{"formula": "cubic ordered ZnSe0.75S0.25", "sg": "#215", "xc": "HSE06 hybrid DFT", "calculated min. direct gap [eV]": 2.59, "bandgap calculated with spin–orbit coupling (SOC) [eV]": 2.47}
{"formula": "monoclinic Ti3GeO8", "sg": "#10", "xc": "HSE06 hybrid DFT", "calculated min. direct gap [eV]": 3.19, "bandgap calculated with spin–orbit coupling (SOC) [eV]": 3.19}
{"formula": "Ba3V2O8", "sg": "R-3m", "xc": "HSE06 hybrid DFT", "calculated min. direct gap [eV]": 5.55, "measured": "band gap = 3.8 eV (powder, diffuse reflectance)"}